First-principles data

tetragonal Rb₂HfClBr₅ (I4mm) | r2SCAN+D3(BJ) | mean high-frequency relative permittivity: 3.195 | directionally averaged long-wavelength refractive index: 1.787 | refractive index difference ne − no: -0.025
HfGeO4 (P-421m) | BLYP | cell volume per atom: 11.6 Å³ per atom [experiment: HfGeO4 (I41/a): volume = 10.34 Å³/atom (diffraction)]
hexagonal tantalum tungsten vanadium phosphide TaW₂VP₄ (P6̄m2) | r2SCAN meta-GGA (remark: doubtful) | ρc (phonon-limited, 300 K): 17.50 μΩ·cm
trigonal Cd₃Mg₃S₂Se₄ (P3̄m1) | DFT-LDA | calculated min. direct gap: 0.530 eV
C15 SrPt₂ | r2SCAN meta-GGA | DOS near EF (about ±0.2 eV): 0.633 states/eV per atom
tetragonal NaAgCdGeSe₄ (I4̄) | rev-vdW-DF2 | calculated energy gap: 0.72 eV
monoclinic Nb₄S₇Se (Cm) | rVV10 | ΔHf: -1.12 eV/atom
orthorhombic InGa₂N₂As (Imm2) | PET-OMAD-S (machine-learned potential) (remark: without LO-TO splitting) | maximum zone-center phonon frequency (no LO-TO splitting): 589 1/cm
monoclinic HfO2 (P21/c), +1.12% shear strain between [001] and [010] | G0W0+BSE | refractive index at 589 nm including excitonic effects: 2.204 [experiment: HfO2 (monoclinic, P21/c): refractive index = 1.88 (film, at 630 nm, sputtered 120 min, 410 nm thick, spectrophotometry)]
BaBi2S3O3 (Cm) | TASK | effective mass of electrons: 0.35 mₑ
trigonal lanthanum yttrium sulfide La₃YS₆ (P3m1) | MACE-MPA-0 (machine-learned potential) | ΔHf: -2.10 eV/atom
L21 VFe₂Ga | DFT (PBEsol) | cell volume per atom: 11.2 Å³ per atom
RbAgSe (P4/nmm) | DFT (PBEsol) | bulk modulus B0: 27 GPa
cubic Au-In-Pd compound Au₄In₇Pd (P4̄3m) | MS-PBEl | DOS near EF (about ±0.4 eV): 0.403 states/eV per atom
monoclinic Mg₂LaGdSc₄Pt₄ (C2/m) | MACE-MPA-0 (machine-learned potential) | bulk modulus B0: 69 GPa
rhombohedral Ge₂S₃ (R3̄), +2% uniaxial deformation along [0001] | rVV10 | calculated energy gap: 0.28 eV
monoclinic Be₂SnGeP₂As₂ (C2) | PET-OMAD-S (machine-learned potential) | frequency of the lowest Γ-point optical mode (negative values denote imaginary frequencies): 95.96 1/cm
triclinic ZnScTlSSe₃ (P1) | DFT-LDA | directional harmonic mean hole mass ⟨1/mh*⟩⁻¹: 0.423 mₑ
tetragonal Ir-Ag-Au-Sn compound Ir₂AgAuSn₈ (I4/mmm), under +4.5% shear between [001] and [100] | r2SCAN meta-GGA | frequency of the lowest Γ-point optical mode (negative values denote imaginary frequencies): 53.85 1/cm
orthorhombic Zn₂Hg₂SeTe₃ (Pmm2) | PET-OMat-S (machine-learned potential) | bulk modulus B0: 39 GPa
trigonal TiMo₃Si₂C₆ (P3m1), +1.5% uniaxial deformation along [0001] | MACE-MPA-0 (machine-learned potential) | frequency of the lowest Γ-point optical mode (negative values denote imaginary frequencies): -117.8 1/cm
cubic Li-Ag compound LiAg (Fd3̄m) | r2SCAN meta-GGA | electron-phonon coupling strength λ: 0.340 | 300 K electron mean free path: 13.17 nm
CsCl-type PdIn, [111] axis strained by +2.25%, remaining dimensions unchanged | SOGGA (remark: without LO-TO splitting) | maximum zone-center phonon frequency (no LO-TO splitting): 149 1/cm
rhombohedral RbKBaSrI₆ (R3) | MACE-MPA-0 (machine-learned potential) | polycrystalline shear modulus in the Voigt-Reuss-Hill approximation: 3.99 GPa | aggregate Young's modulus Y (VRH): 10.89 GPa | single-crystal elastic constant C11: 20.04 GPa | single-crystal elastic constant C12: 11.97 GPa | single-crystal elastic constant C13: 11.21 GPa | single-crystal elastic constant C33: 14.20 GPa
MoZn2Al (P4/mmm) | DFT-LDA (remark: doubtful: it includes the strain energy of another functional's geometry) | ΔHf: -0.10 eV/atom
Ir4Ga4AlB (C2/m) | DFT (PBEsol) (remark: without LO-TO splitting) | maximum zone-center phonon frequency (no LO-TO splitting): 719 1/cm
tetragonal yttrium gallium aluminum nitride Y₃GaAlN₅ (I4mm) | r2SCAN meta-GGA (remark: without LO-TO splitting) | maximum zone-center phonon frequency (no LO-TO splitting): 696 1/cm
monoclinic KRbLaYTe₄ (P2/m), under biaxial strain of +1.6% in the (001) plane | HSE06 hybrid DFT | cell volume per atom: 39.4 Å³ per atom
orthorhombic Ir-Co-Al compound IrCo₂Al₃ (Cmmm) | optB86b-vdW | DOS near EF (about ±0.2 eV): 0.448 states/eV per atom
BaAl4Ge2Si (P4/mmm) | SevenNet-l3i5 (machine-learned potential) (remark: doubtful: it relaxed to a cell whose proportions differ from the given one's by over 8%) | cell volume per atom: 22.5 Å³ per atom
tetragonal copper mercury lead sulfide Cu₂HgPbS₄ (I4̄2m), under 1 GPa pressure | DFT (PBEsol) | DOS near EF (about ±0.2 eV): 0.279 states/eV per atom
TiTaN (P4/mmm) | SCAN+rVV10 | ΔHf: -1.27 eV/atom